Calculated properties

AlCu, (11-20) film, about 10 Å thick, with In for the outermost Al
functional: LDA+SOC
workfunction: 4.43 eV

monoclinic Nb1 S2 Se2 Ta1 (Cm), atomically thin sheet, 1 layer
functional: PBEsol
workfunction: 5.77 eV

(010) monoclinic Al1 N3 Sc2 surface (C2/c), 4.6 Å film
functional: vdW-DF-cx
workfunction: 3.40 eV

beta-Sn (I41/amd), (110) surface, 8.4 Å film
functional: PBEsol
workfunction: 4.42 eV
measured: Sn (I41/amd): work function 4.42 eV

(001) B31 NiSi surface, 5.6 Å film
functional: LDA
workfunction: 4.40 eV
measured: NiSi (Pnma): work function 4.84 eV

(10-10) rhombohedral Au1 In1 O2 surface (R-3m), 3.8 Å film
functional: PBEsol
workfunction: 5.65 eV

(110) B2 AuMg surface (Pm-3m), 4.6 Å film
functional: PBE+D3(BJ)
workfunction: 3.90 eV

(0001) hexagonal Ru3 W1 surface (P6_3/mmc), 6.5 Å film
functional: PBEsol
workfunction: 4.96 eV

FeNi2 (P2/m), (001) surface, 6.0 Å film
functional: optB88-vdW
workfunction: 4.88 eV

(100) monoclinic Pd2 Pt3 surface (C2/m), 4.0 Å film
functional: PBEsol
workfunction: 5.25 eV

hexagonal Na3Bi (P63/mmc), (0001) surface, 8.4 Å film
functional: HSE06
workfunction: 4.08 eV

(11-20) rhombohedral Cr1 Na1 Se2 surface (R-3m), 5.6 Å film
functional: PBEsol
workfunction: 4.00 eV

B2 NiAl (Pm-3m), (110) surface, 6.1 Å film
functional: PBEsol
workfunction: 4.80 eV
measured: work function 4.81 eV (CsCl structure (B2), (110) face, photoemission low-energy cutoff)

(001) rock salt NbC surface (Fm-3m), 13.4 Å film
functional: PBE
workfunction: 3.71 eV
measured: NbC (Fm-3m): work function 3.8 eV

N1 Zr1, slab model of the (10-10) surface, about 8 Å thick, with Ti for the outermost Zr
functional: PBE
workfunction: 3.12 eV

Bi1 Sb3 Te6, neutral missing Te atom (site 3 of 6) in a sheet, 20-atom cell
functional: PBE+D3
workfunction: 4.21 eV

(100) monoclinic Ag1 Au3 Pd2 surface (C2/m), 6.9 Å film
functional: r2SCAN
workfunction: 5.23 eV

VO2, (100) film, about 9 Å thick
functional: PBEsol
workfunction: 5.79 eV

(110) B2 NiMn surface (Pm-3m), 4.1 Å film
functional: WC
workfunction: 4.40 eV

ordered Hf0.5Zr0.5O2, slab model of the (001) surface, about 7 Å thick ({100} on the underlying tetragonal axes), with Se for the outermost O
functional: PBE
remark: doubtful
workfunction: 3.91 eV

C40 NbSi2 (P6222), (0001) surface, 6.6 Å film
functional: r2SCAN
workfunction: 4.06 eV
measured: NbSi2 (P6222): work function 4.18 eV (298 K)

(100) orthorhombic Cs2 Cu1 Nb1 Se4 surface (Fddd), 7.2 Å film
functional: PBEsol
workfunction: 3.75 eV

monoclinic Hf1 Ta1 Te4 (P2/m), atomically thin sheet, 2 layers
functional: r²SCAN+rVV10
workfunction: 4.60 eV

(100) tetragonal CsO2 surface, 4.5 Å film
functional: optB86b-vdW
workfunction: 3.68 eV